How well do first-principles methods describe normal spinel Zn2SnO4?

Bulk modulus
- calculated, r2SCAN: 174 GPa
- calculated, PBEsol: 167.1 GPa
- calculated, MACE-MPA-0 (machine-learned potential): 152.6 GPa
- expt.: 150 GPa (inverse cubic spinel, 300 K, high-pressure synchrotron powder XRD)